Simulation summary

Crystal; Space group; Case; Method; Calculated bandgap energy [eV]; measured
FeB-type manganese monoboride; -; [010] axis strained uniaxially by -0.75%; r2SCAN meta-GGA; 0.0; unstrained MnB (Pnma): band gap 0 eV (a metal, no gap)
NbGe2 (niobium digermanide); I4/mmm, #139; +1.5% biaxial strain parallel to (001); r2SCAN meta-GGA; 0.0; unstrained NbGe2 (P6222): band gap 0 eV (a metal, no gap)
stannite CdCu2SiTe4; I-42m, #121; -4.5% (100) biaxial strain, out-of-plane dimension fixed; HSE06 hybrid DFT; 1.4; -
NiGdO2; P4/mmm, #123; at 4 GPa; DFT (PBEsol); 0.0; -
ZrSrP2O8; P-3m1, #164; -; HSE06 hybrid DFT; 5.5; -
C8H18N2S4; C2/m, #12; -; HSE06+D3; 2.9; -
Mg2CaBN3; P63/mmc; -; TM; 0.0; -
chalcopyrite zinc tin antimonide; -; uniaxial ε_[110] = +2.4%, ε⊥ = 0; HISS; 0.7; unstrained ZnSnSb2 (chalcopyrite, I-42d): band gap 0.4 eV
ordered Sr0.5Ca0.5N2; C2, #5; -; DFT (PBEsol); 0.0; -
SnPtCd2; Cmc21, #36; [001] axis strained uniaxially by +0.5%; DFT (PBEsol); 0.0; -
Ga2IrO6; Pnnm, #58; [100] axis strained uniaxially by +1%; r2SCAN meta-GGA; 0.0; -
C29H23OP; Cc, #9; at 2 GPa; HSE06+D3(BJ); 4.4; -
Zn2Ag3CuSr4; Cm, #8; -1% biaxial strain parallel to (001); HSE06 hybrid DFT; 0.0; -
HgCd5S5Te; P3m1, #156; at 2 GPa; MS0; 0.0; -
Rh2SrSiGe; P4/nmm, #129; -; PBEsol+DMFT; 0.0; -
GeHfO4; Amm2; -; DFT (PBEsol); 4.5; -
V2Se; P4/nmm; +2.4% uniaxial strain along [001]; HSEsol; 0.0; -
BiTlSTe; R3m, #160; using the KBiSTe cell parameters; DFT (PBEsol); 0.5; -
Co7Fe; Pmmm, #47; -; PBEsol+SOC; 0.0; -
Sc2AsTe; R-3m, #166; uniaxial ε_[11-20] = +3%, ε⊥ = 0; DFT (PBEsol); 0.0; -
Ag2SrSeTe; P3m1, #156; +3% biaxial strain parallel to (10-10); DD-PBE0; 0.9; -
Ba3SrPb2O8; Amm2; -; HSE06 hybrid DFT; 2.6; -
WO2; R3m; -; HSE06+D3(BJ); 1.6; -
Cd8S6TeSe; Pm, #6; using the Hg8S6TeSe cell parameters; HSE06 hybrid DFT; 1.8; -
TeAsI; P21/m, #11; +1.2% biaxial strain parallel to (100); HSE06+D3; 1.3; -
CuPtRhTi; Pmmm, #47; at 1.5 GPa; HSE06 hybrid DFT; 0.0; -
C2H6Zn; P21/c; at 2 GPa; rVV10; 4.0; -
As8Te3; R-3m; at 2 GPa; r2SCAN+D3(BJ); 0.0; -
CuGeP2; I-42d, #122; -; HSE06 hybrid DFT; 0.0; -
Au4Li3NaBr8; R-3m, #166; +1.2% biaxial strain parallel to (0001); r2SCAN meta-GGA; 3.0; -
MAX-phase GaTi2N; -; [1-100] axis strained uniaxially by +0.8%; r2SCAN meta-GGA; 0.0; -
TiFeAs; P-62m; -; PBEsol+DMFT; 0.0; -